1. orthorhombic Al₂CdS₄ (space group Imma, orthorhombic): PBEsol, at 300 K with vibrations PBEsol volume at 300 K including vibrational effects 23.71 Å³/atom; vs experimental value: Al2CdS4 (I-4): volume = 22.82 Å³/atom (diffraction)